First-principles data

HSE06 run on Ga3O3(PO4) (R3m) finished: theoretical minimum direct band gap = 5.43 eV
HSE06 run on orthorhombic LaICl2 (Cmcm) finished: theoretical minimum direct band gap = 3.78 eV
HSE06 run on monoclinic MgCl2O8 (C2/m) finished: theoretical minimum direct band gap = 7.92 eV
HSE06 run on LiBiO2 (P4mm) finished: theoretical minimum direct band gap = 2.50 eV
HSE06 run on tetragonal Pd4Se3S (P4_2/nmc) finished: theoretical minimum direct band gap = 0.31 eV
HSE06 run on orthorhombic Pt4Na3K5As8 (Pmm2) finished: theoretical minimum direct band gap = 0.78 eV
HSE06 run on monoclinic TiSrN2 (P2_1/c) finished: theoretical minimum direct band gap = 2.83 eV [measured: TiSrN2 (P4/nmm): band gap 1.63 eV (polycrystal, optical absorption edge)]
HSE06 run on Ga2HfS4 (P63/mmc) finished: theoretical minimum direct band gap = 2.35 eV
HSE06 run on orthorhombic K2Te5 (Cmcm) finished: theoretical minimum direct band gap = 0.49 eV
HSE06 run on rhombohedral Li3OF (R-3m) finished: theoretical minimum direct band gap = 6.65 eV
r²SCAN run on orthorhombic CuK4O2I2 (Ibam) finished: theoretical minimum direct band gap = 1.40 eV
HSE06 run on BiScSe3 (Pnma) finished: theoretical minimum direct band gap = 1.78 eV
r2SCANh run on tetragonal CuBaSF (P4/nmm) finished: theoretical minimum direct band gap = 2.60 eV, ρ = 5.51 g/cc [measured: band gap 3.2 eV (optical measurement)]
r2SCAN+U run on Li2CrO3 (Cmc21) finished: theoretical minimum direct band gap = 1.51 eV
PBEsol run on chalcopyrite CuBS2 finished: theoretical minimum direct band gap = 1.62 eV [measured: band gap 3.61 eV (powder, UV-Vis diffuse reflectance)]
HSE06 run on CsSbF6 (Fm-3m) finished: theoretical minimum direct band gap = 8.12 eV
HSE06 run on orthorhombic HgIBr (Pca2_1) finished: theoretical minimum direct band gap = 3.05 eV [measured: HgIBr (alloy, Cmc21): band gap 2.7 eV (approximate absorption edge from UV-vis diffuse reflectance)]
r²SCAN run on monoclinic HfLuF7 (P2_1) finished: theoretical minimum direct band gap = 7.28 eV
HSE06 run on trigonal CdBiSbO6 (P312) finished: theoretical minimum direct band gap = 2.50 eV
HSE06 run on Ra2LaBiO6 (P4/mnc) finished: theoretical minimum direct band gap = 3.81 eV
HSEsol run on KCaP (P4/nmm) finished: theoretical minimum direct band gap = 2.64 eV, ρ = 1.99 g/cc, energy relative to competing phases = -49 meV per atom
HSE06 run on YAlCO (P63mc) finished: theoretical minimum direct band gap = 3.12 eV
HSE06 run on cubic Co2KF6 (F-43m) finished: theoretical minimum direct band gap = 2.29 eV, ρ = 3.61 g/cc
HSE06 run on triclinic Cu2Y2SeS3 (P-1) finished: theoretical minimum direct band gap = 1.95 eV
HSE06 run on orpiment (As2S3) finished: theoretical minimum direct band gap = 2.94 eV [measured: As2S3 (phase not stated): smallest direct gap 2.9 eV (single crystal, optical absorption and reflectivity)]
r²SCAN run on tetragonal TbSF (P4/nmm) (remark: 4f levels left out) finished: theoretical minimum direct band gap = 1.71 eV
r2SCANh run on monoclinic ZnMg3Ca2P4 (Pm) finished: theoretical minimum direct band gap = 2.08 eV, ρ = 2.72 g/cc, energy relative to competing phases = 5 meV per atom
HSE06 run on monoclinic ZrSc2S5 (C2/m) finished: theoretical minimum direct band gap = 2.22 eV
r2SCAN+rVV10 run on monoclinic V2TiCl6 (C2/c) finished: theoretical minimum direct band gap = 0.99 eV
HSE06 run on tetragonal Mg4TeSe3 (I-42m) finished: theoretical minimum direct band gap = 3.31 eV
r2SCANh run on Rb2LiLuCl6 (Fm-3m) finished: theoretical minimum direct band gap = 6.66 eV, ρ = 3.48 g/cc, energy relative to competing phases = -14 meV per atom
HSE06 run on clinosafflorite (CoAs2) finished: theoretical minimum direct band gap = 0.40 eV [measured: band gap 0.35 eV (thermal gap, approximate)]